MoS2, sheet, -0.8% uniaxial strain in its plane, at right angles to a shortest lattice vector | hybrid DFT (HSE06) | calculated band gap 2.20 eV
Ag<sub>3</sub>Cu<sub>3</sub>Sn<sub>2</sub> in Pm, +1% biaxial strain in the (001) plane | PET-OMat-S (machine-learned potential) | energy relative to the unstrained cell 0.644 meV/atom | mean in-plane stress, positive in tension 0.588 GPa
rock-salt LaAs in Fm-3m, -2% biaxial strain in the (001) plane | MACE-MPA-0 (machine-learned potential) | volume 28.8 Å³/atom; vs experiment: unstrained LaAs (Fm-3m): volume = 29.09 Å³/atom (diffraction)
VSn<sub>4</sub>S<sub>9</sub>Se in P3m1, +1.2% biaxial strain in the (0001) plane | DFT (LDA) | density of states within about 0.4 eV of the Fermi level 0.218 states/eV per atom | spin polarisation near the Fermi level 68.55 % | largest spin moment on one atom 1.148 μB
BaNi<sub>2</sub>Nb<sub>2</sub>O<sub>9</sub> in Cmc2<sub>1</sub> | PBE+U | largest spin moment on one atom 1.560 μB
tungsten dioxydichloride in Pmc2<sub>1</sub>, -2% uniaxial strain along [100] | rev-vdW-DF2 (remark: doubtful) | mean electron mass 0.66 m_e
NbWS<sub>4</sub>, sheet | SevenNet-l3i5 (machine-learned potential) | energy of formation -0.92 eV/atom
Al<sub>4</sub>Ge in R-3m | DFT (LDA) | volume 24.6 Å³/atom
wurtzite indium monophosphide, -2% biaxial strain in the (11-20) plane | DFT-PBEsol | hole mass (harmonic mean over directions) 0.161 m_e | energy relative to the unstrained cell 8.246 meV/atom | mean in-plane stress, positive in tension -2.503 GPa; vs experiment: InP (P63mc): hole mass = 0.25 m_e (nanostructure, in the basal plane, magneto-photoluminescence up to 29 T)
GaAl<sub>5</sub>P<sub>5</sub>Sb in Cm | GFN1-xTB (tight binding) | bulk modulus 70 GPa
Ga<sub>4</sub>P<sub>3</sub>As in Amm2, +1.5% uniaxial strain along [100] | DFT-PBEsol | energy relative to the unstrained cell 1.858 meV/atom | uniaxial stress, positive in tension 1.903 GPa
KMgSb in P4/nmm, -2% biaxial strain in the (001) plane | HSE06@PBE | calculated band gap 1.85 eV
ScAlN<sub>2</sub> in P4/mmm | DFT (LDA) | energy of formation -1.79 eV/atom
CdZnPb in P-6m2, at 8 GPa | PET-OMat-S (machine-learned potential) | volume 21.3 Å³/atom
MgAl<sub>2</sub>HfO<sub>6</sub> in P4/mmm, at 6 GPa | DFT-PBE (remark: without LO-TO splitting) | top optical phonon 894 cm-1
VMo<sub>2</sub>N<sub>3</sub> in R32 | DFT-PBE | volume 9.7 Å³/atom
AuGaSSe in R3m | PBE+D3(BJ) | volume 21.6 Å³/atom
Au<sub>3</sub>Ga in Pm-3m | DFT-PBE | energy of formation -0.05 eV/atom
rhombohedral perovskite mercury titanate in R-3c | mBJ | calculated band gap 2.70 eV
Mg<sub>3</sub>Zn<sub>5</sub>S<sub>8</sub> in Pm, +2% biaxial strain in the (100) plane | DFT (LDA) | mean electron mass 0.19 m_e
Hf<sub>2</sub>ZrTiO<sub>8</sub> in Pmm2 | DFT-PBEsol | longest distance from O to its first shell of neighbours 2.592 Å
Fe<sub>7</sub>Co<sub>4</sub>Ni<sub>3</sub> in P4/mmm, at 8 GPa | PET-OMat-S (machine-learned potential) | volume 10.7 Å³/atom
osmium diphosphide in Pnnm, on the lattice of OsAs2 | hybrid DFT (HSE06) | calculated smallest direct gap 1.505 eV
In<sub>5</sub>GaSe<sub>6</sub>, sheet | HSE06@PBE (remark: doubtful) | ionization energy 6.40 eV
HfNi6Si6 in P6/mmm | DFT-PBE | energy of formation -0.54 eV/atom
Ga<sub>3</sub>Al<sub>4</sub>P<sub>2</sub>As<sub>5</sub> in Cm, -3% biaxial strain in the (010) plane | GFN1-xTB (tight binding) | energy relative to the unstrained cell 15.85 meV/atom | mean in-plane stress, positive in tension -3.828 GPa
CuAu-ordered InGaP2 in P-4m2 | PBE0 | calculated band gap 2.15 eV; vs experiment: InGaP2 (alloy, F-43m): band gap = 1.9 eV (295 K)
Pb<sub>5</sub>Ge<sub>11</sub> in P3m1, +1% biaxial strain in the (0001) plane | DFT-PBEsol (remark: doubtful: the k-mesh, or the interpolation on it, may be too coarse) | density of states within about 0.4 eV of the Fermi level 0.222 states/eV per atom
Nb<sub>2</sub>TiVO<sub>8</sub> in Cm | CHGNet 0.3.0 (machine-learned potential) | shear modulus (Hill average) 24.65 GPa | Young's modulus (Hill average) 69.43 GPa | Poisson's ratio (Hill average) 0.408 | longitudinal speed of sound in a polycrystal 6.112 km/s | transverse speed of sound in a polycrystal 2.409 km/s | elastic Debye temperature 341.9 K
In4Ga4SSe7 in P3m1, +0.75% biaxial strain in the (0001) plane | HSE06@PBE | calculated smallest direct gap 1.042 eV
VS2, sheet | hybrid DFT (HSE06) (remark: doubtful: the run may have ended in a false, metastable or unconverged electronic or spin state) | net moment 0.33 μB/atom
LaYAl<sub>2</sub>O<sub>6</sub> in P4/mmm | DFT-PBE | volume 10.7 Å³/atom